Q: What does DFT (r2SCAN) give for Pb3TiO5 (space group P21)?
A: The volume is 18.1 Å³ per atom.

Q: What does r2SCAN+U give for Cu2MgGeO4 (space group Pmn2_1, no. 31) (ISPIN = 1)?
A: The volume is 11.8 Å³ per atom.

Q: What does HSEsol give for ZrSnSe4 (space group P2/m, no. 10)?
A: The volume is 26.1 Å³ per atom.

Q: What does hybrid DFT (HSE06) give for MgZr(BO3)2 (space group R-3, no. 148)?
A: The volume is 9.9 Å³ per atom.

In the lab, BaGe(PO4)2 (C2/m) shows a volume of 12.95 Å³/atom (293 K, diffraction).
Task: estimate the r2SCAN+rVV10 result for yavapaiite-type BaGe(PO4)2 (space group C2/m, no. 12).
Answer: volume 12.8 Å³ per atom

Q: What does DFT (r2SCAN) give for Dy2Co2I (space group P6_3/mmc, no. 194)?
A: The volume is 23.1 Å³ per atom.

Task: estimate the r2SCANh result for Ag8Zn16Po(BO4)7(BO3) (space group Cm, no. 8) (ISPIN = 1).
Answer: volume 10.7 Å³ per atom

Task: estimate the r2SCAN+rVV10 result for LaRuGa2 (space group Pnma, no. 62).
Answer: volume 19.6 Å³ per atom

Q: What does DFT (r2SCAN) give for Ca2AgSn2 (space group C2/m, no. 12)?
A: The volume is 27.0 Å³ per atom.

Task: estimate the r2SCAN+rVV10 result for LaBi5O9 (space group Cm, no. 8).
Answer: volume 16.5 Å³ per atom

Task: estimate the DFT (r2SCAN) result for RbZnScSe3 (space group Cmcm, no. 63).
Answer: volume 26.8 Å³ per atom

Task: estimate the hybrid DFT (HSE06) result for chalcopyrite LiGaTe2 (space group I-42d).
Answer: volume 30.0 Å³ per atom